Computed values

Compound	Symmetry	Case	Method	Remark	Result	experiment
SbTaO4	Cmmm	-	GGA-PBEsol	-	B_0 160 GPa	-
Ga4HfO8	C2/m	using the Ga4GeO8 cell parameters	GGA-PBEsol	doubtful	hole conductivity effective mass (directional harmonic mean) 1.226 m0	-
TiTa2Nb2N5	C2/m	+1% biaxial strain parallel to (001)	SevenNet-l3i5 (machine-learned potential)	-	V/N 10.8 Å³/atom	-
Cd3Cu3P4	P-42m	at 4 GPa	PET-OMAD-S (machine-learned potential)	-	V/N 18.0 Å³/atom	-
BaSrZr2O6	Amm2	+1% uniaxial strain parallel to [001]	SevenNet-l3i5 (machine-learned potential)	-	E(ε) − E(0) 0.820 meV atom⁻¹; uniaxial stress (tension positive) 1.732 GPa	-
A15 Mo3Ga	-	+2.25% biaxial strain parallel to (001)	MACE-MPA-0 (machine-learned potential)	-	E(ε) − E(0) 21.65 meV atom⁻¹; average in-plane normal stress (+ tensile, − compressive) 9.557 GPa	-
titanium dioxide	Fd-3m	-	Buckingham (force field)	-	V/N 25.5 Å³/atom	TiO2 (P42/mnm): volume 10.41 Å³/atom (diffraction)
ScInAlN3	P21	-	GGA-PBE	-	V/N 13.5 Å³/atom	-
tetragonal WSi2	I4/mmm	+1.2% uniaxial strain along [110]	GGA-PBEsol	-	electronic density of states near the Fermi level (within about 0.2 eV) 0.084 states/eV per atom; E(ε) − E(0) 2.748 meV atom⁻¹; uniaxial stress (tension positive) 5.466 GPa	-
LaZnPO	P4/nmm	-1% biaxial strain in the (100) plane	GGA-PBE	without LO-TO splitting	highest optical phonon frequency at Γ 440 cm^-1	-
boron nitride	Fmm2	-3% uniaxial strain parallel to [010]	rev-vdW-DF2	without LO-TO splitting	highest optical phonon frequency at Γ 1347 cm^-1	unstrained BN (hexagonal, AA' stacking, P63/mmc): highest zone-centre phonon 1367 cm⁻¹ (infrared spectroscopy)
Mn3NiV8O16	Cm	-	PBE+U	-	V/N 11.6 Å³/atom	-
Li8SrCaB4O12	P2/m	-	MACE-MPA-0 (machine-learned potential)	-	V/N 10.7 Å³/atom	-
RuIr2VO8	Cmm2	-	GGA-PBEsol	-	V/N 10.3 Å³/atom	-
Ir3Si	Pm-3m	using the Ni3Si cell parameters	GGA-PBEsol	-	electronic density of states near the Fermi level (within about 0.2 eV) 0.683 states/eV per atom; mean Fermi velocity ⟨v_F⟩ 3.989 10⁵ m/s	-
CdZnSe2	P3m1	using the CdZnS2 cell parameters	HSE06@PBE	-	theoretical band gap 1.91 eV	unstrained CdZnSe2 (alloy, F-43m): band gap 2.1 eV (experimental value quoted from Adachi's 2009 compilation)